Calculated properties

With r²SCAN+rVV10, we obtain for C6H12MnN8O2 (space group C2/c) (remark: without LO-TO splitting) a top zone-centre optical mode of 3354 1/cm.

Calculations on CuO9S3 (space group Cc) with r²SCAN (remark: without LO-TO splitting) yield a top zone-centre optical mode of 1359 1/cm.

Calculations on ZrW2O8 (space group C2/m) with r²SCAN+rVV10 (remark: without LO-TO splitting) yield a top zone-centre optical mode of 1014 1/cm. In the lab, ZrW2O8 (P213) shows a highest zone-centre phonon of 1030 cm⁻¹ (powder, 298 K, Raman).

Calculations on Cu2Ho2In (space group P4/mbm) with r²SCAN (remark: without LO-TO splitting) yield a top zone-centre optical mode of 186 1/cm.

Calculations on In2IrO6 (space group P42/mnm) with PBEsol+U (remark: without LO-TO splitting) yield a top zone-centre optical mode of 747 1/cm.

With r²SCAN, we obtain for Mg4Ir7As6 (space group Im-3m) (remark: without LO-TO splitting) a top zone-centre optical mode of 281 1/cm.

Calculations on Sb2Te2Se (space group R3m) with r²SCAN+rVV10 (remark: without LO-TO splitting) yield a top zone-centre optical mode of 182 1/cm. In experiments on Sb2Te2Se (rhombohedral tetradymite-type, R-3m), the highest zone-centre phonon is 168 cm⁻¹ (300 K, polarised micro-Raman).

Calculations on Ba2CaC6O6N6 (space group R-3) with r²SCAN (remark: without LO-TO splitting) yield a top zone-centre optical mode of 1562 1/cm.

With r²SCAN, we obtain for B2 MgY (remark: without LO-TO splitting) a top zone-centre optical mode of 229 1/cm.

With r²SCAN, we obtain for Ba5Dy8O21Zn4 (space group I4/m) (remark: without LO-TO splitting) a top zone-centre optical mode of 600 1/cm.

With r²SCAN, we obtain for AlInO6W (space group P-31c) (remark: without LO-TO splitting) a top zone-centre optical mode of 828 1/cm.

With r²SCAN, we obtain for GeMgO4Zn (space group P4122) (remark: without LO-TO splitting) a top zone-centre optical mode of 730 1/cm.